Compound	Space group	System	experiment	Theory	Remark	Result
Ca1 K1 S4 Ta1	No. 62	-	-	r²SCAN+rVV10 with independent particles and HSE06's gap	-	electronic permittivity by independent particles 4.19; Abbe number 13.7; spread of the onset of absorption between polarisations 0.12 eV; absorption coefficient at 589 nm 0.00 per μm
Ca1 O6 Se2 Zn1	No. 14	-	-	r2SCAN	-	net moment 0.00 μB/atom
F4 I2 K1 O4 Rb1	No. 4	-	-	r²SCAN+rVV10	without LO-TO splitting	top optical phonon 850 cm-1
sodium tetrafluoroaurate (NaAuF<sub>4</sub>)	No. 124	-	-	r2SCAN	-	calculated least direct gap 2.57 eV
O6 Re1 V1	No. 1	-	-	r2SCAN	-	static permittivity 45.8
rutile HfO2	P42/mnm	temperature: 300	HfO2 (phase not stated): thermal conductivity = 1.67 W/(m K) (311 K)	Boltzmann equation in PET-MAD (on a structure that the potential relaxed and DFT didn't)	-	mean lattice thermal conductivity at 300 K by the Boltzmann equation in a learned potential 25.02 W/(m K)
ordered Na<sub>0.5</sub>Li<sub>0.5</sub>Hg	No. 63	-	-	phonons alone in PBEsol, at 300 K	-	mean free path of electrons at 300 K 6.5 nm
rock-salt TlBr	Fm-3m	-	TlBr (Pm-3m): smallest direct gap = 3.05 eV (optical)	HSE06	-	calculated least direct gap 2.71 eV
KReO4	C2/m	-	KReO4 (tetragonal, I41/a): density = 4.68 g/cm³	r2SCAN	-	density 4.69 g/cm³; energy above competing phases 30 meV/atom; cohesive energy 5.32 eV/atom
stannite CZGS	No. 121	-	band gap = 2.25 eV (stannite, 300 K, direct)	HSE06	-	calculated band gap 1.63 eV
In10 Pt1	No. 123	-	-	r2SCAN	-	net moment 0.00 μB/atom
Br1 N4 Rb1	No. 123	-	-	r²SCAN+rVV10	-	energy of formation -0.63 eV/atom
potassium metatitanate (K<sub>2</sub>TiO<sub>3</sub>)	No. 63	-	-	r²SCAN+rVV10	-	volume 15.6 Å³/atom
Br4 Cl3 F1	No. 38	-	-	r²SCAN+rVV10	-	density 3.48 g/cm³; energy above competing phases 31 meV/atom; cohesive energy 1.57 eV/atom
Hf1 Se3 Tl2	No. 12	-	-	r²SCAN+rVV10	-	net moment 0.00 μB/atom
Bi3 Li1 S5	No. 12	-	-	r²SCAN+rVV10	-	calculated band gap 1.47 eV
Au1 Na1 Sn1	No. 62	-	-	anisotropic Eliashberg theory in r²SCAN	-	superconducting temperature by anisotropic Eliashberg theory in r2SCAN 0.0 K
Cl4 Rb3 Tl1	No. 166	-	-	r²SCAN+rVV10	-	density 3.64 g/cm³; cohesive energy 3.26 eV/atom
KLaO2	P4/nmm	-	KLaO2 (α-NaFeO2 type, R-3m): density = 4.72 g/cm³ (X-ray density)	r²SCAN+rVV10	-	density 3.79 g/cm³; energy above competing phases 162 meV/atom; cohesive energy 5.46 eV/atom
lithium carbide (Li<sub>2</sub>C<sub>2</sub>)	No. 71	-	density = 1.3 g/cm³ (orthorhombic)	r2SCAN	-	density 1.35 g/cm³; energy above competing phases 11 meV/atom; cohesive energy 4.67 eV/atom
Pd7Ag4Ge6	Im-3m	-	-	a learned potential, quasi-harmonic to first order, on a structure that the potential relaxed and DFT didn't	-	mean linear thermal expansion at 300 K by a learned potential 15.1 10⁻⁶/K; mean linear thermal expansion from 300 to 1000 K by a learned potential 15.5 10⁻⁶/K; mean Grüneisen parameter at 300 K by a learned potential 2.51; thermal pressure coefficient at 300 K by a learned potential 6.34 MPa/K; thermal expansion along a at 300 K by a learned potential 15.1 10⁻⁶/K; thermal expansion along b at 300 K by a learned potential 15.1 10⁻⁶/K
HgAsO3	P-31m	-	-	HSE06	-	calculated band gap 2.58 eV
antimony selenoiodide (SbSeI)	No. 31	-	-	r2SCAN	-	electronic permittivity 15.19
Li3PO2S2	P21/c	-	-	DD-RSH-CAM	-	calculated excess of the least direct gap over the band gap by DD-RSH-CAM 0.14 eV
B2 Na1 O6 Ta1	No. 148	-	-	HSE06	-	calculated least direct gap 6.03 eV; calculated band gap with spin-orbit coupling 5.65 eV
TiIn7	Amm2	-	-	r2SCAN	-	calculated band gap 0.00 eV
Bi2 Cs1 Ir2	No. 139	-	-	r2SCAN	-	volume 29.3 Å³/atom
Ge3 O8 Sn2	No. 166	-	-	r2SCAN	-	net moment 0.00 μB/atom
Ga5 Ni7	No. 71	-	-	r2SCAN	the magnetic order is undecided	largest atomic moment 0.10 μB; magnetisation 0.05 T; size of the spin polarisation at Fermi level 1 %; lead of parallel spins over the best other order 1 meV per magnetic atom
Li1 Pd3 Sc1	No. 65	-	-	r2SCAN	-	phonon-limited resistivity at 300 K along the best direction in r2SCAN 5.99 μΩ cm; ratio of the highest to the lowest resistivity by direction in r2SCAN 1.43; phonon-limited resistivity at 77 K by Ziman's formula in r2SCAN 1.11 μΩ cm; rise of the phonon-limited resistivity with temperature at 300 K in r2SCAN 0.369 % per K; Drude lifetime of the electrons at 300 K in r2SCAN 30.8 fs; plasma energy in r2SCAN 4.67 eV
Cu3 Rh3 Sc2 Y7	No. 146	-	-	r2SCAN	-	energy of formation -0.48 eV/atom
Ti5Ga4	P63/mcm	-	volume = 16.21 Å³/atom (diffraction)	r2SCAN	-	volume 16.0 Å³/atom